Compound & Symmetry & Case & Theory & Remark & Result & expt. \\
\hline
MoP & Cmcm & - & TM & - & density of states within about 0.2 eV of the Fermi energy 0.609 states/eV per atom; average v$_{F}$ 5.144 10⁵ m/s & - \\
BaPdO3 & P63mc & - & DFT-PBEsol & - & atomic volume 15 Å3/atom & - \\
ScNiSn & F-43m & - & hybrid DFT (HSE06) & - & elastic tensor component C$_{44}$ 32.58 GPa; polycrystalline Poisson's ratio ν (Hill average) 0.321; longitudinal sound velocity v$_{l}$ (polycrystalline) 4.987 km s⁻¹; polycrystalline transverse sound velocity 2.562 km s⁻¹; Debye temperature from elastic constants 319.0 K & - \\
orthorhombic IrV & - & uniaxially strained by -1% along [100] & hybrid DFT (HSE06) & - & wavenumber of the lowest-lying optical phonon at the Brillouin zone centre (negative if imaginary) 129.9 cm⁻¹ & - \\
intermetallic Pd$_{3}$AgCu$_{2}$ & P-3m1 & [11-20], [0001] shear strain component = +3.6% & DFT-PBEsol & - & density of states within about 0.2 eV of the Fermi energy 0.485 states/eV per atom; strain energy 2.972 meV per atom; tangential stress 1.907 GPa & - \\
B$_{2}$GaAl$_{2}$N$_{5}$ & I-4m2 & - & PET-OMAD-S+D3(BJ) (machine-learned potential) & without LO-TO splitting & highest-frequency Γ mode without LO–TO splitting 1047 cm⁻¹ & - \\
intermetallic CoIn$_{2}$SnBi & P3m1 & - & DFT (r2SCAN) & - & density of states within about 0.2 eV of the Fermi energy 0.566 states/eV per atom & - \\
Hf$_{2}$VS$_{2}$Se$_{4}$ & C2 & fixed SnHf$_{2}$S$_{2}$Se$_{4}$ cell & hybrid DFT (HSE06) & doubtful & calculated electronic band gap 0.3 eV & - \\
rubidium scandium bromide (RbSc$_{2}$Br$_{7}$) & Cmmm & - & r2SCAN+D3(BJ)-ATM & - & calculated minimum direct band gap 2.168 eV & - \\
La2Rh3Ge & R-3m & -3% biaxial strain in the (0001) plane & hybrid DFT (HSE06) & - & wavenumber of the lowest-lying optical phonon at the Brillouin zone centre (negative if imaginary) 73.10 cm⁻¹ & - \\
AISe (AgInSe$_{2}$) & Pmn2$_{1}$ & - & HISS & - & atomic volume 28 Å3/atom & AgInSe2 (I-42d): volume 27.27 Å³/atom (diffraction) \\
rubidium indium iodide (Rb$_{3}$InI$_{4}$) & Cmmm & - & DFT-PBEsol & - & arithmetic mean of the Voigt and Reuss shear moduli 5.50 GPa; Young's modulus E in the Hill approximation 14.41 GPa; polycrystalline Poisson's ratio ν (Hill average) 0.311; longitudinal sound velocity v$_{l}$ (polycrystalline) 2.253 km s⁻¹; polycrystalline transverse sound velocity 1.180 km s⁻¹ & - \\
intermetallic Ni$_{7}$Cu & Fm-3m & - & PET-OMat-S (machine-learned potential) & - & wavenumber of the lowest-lying optical phonon at the Brillouin zone centre (negative if imaginary) 142.7 cm⁻¹ & - \\
AlIn$_{2}$NAs$_{2}$ & I-4m2 & - & DFT (r2SCAN) & - & wavenumber of the lowest-lying optical phonon at the Brillouin zone centre (negative if imaginary) 72.40 cm⁻¹ & - \\
CsGeSbBr$_{6}$ & P312 & - & DFT (r2SCAN) & - & ΔE$_{f}$ -1.1 eV per atom & - \\
Mn$_{3}$Mg$_{3}$Se$_{4}$Te$_{2}$ & P3m1 & +2% isotropic strain within the (0001) plane & AM05+U & not the ground state & magnetization M 1.2 μB per atom & - \\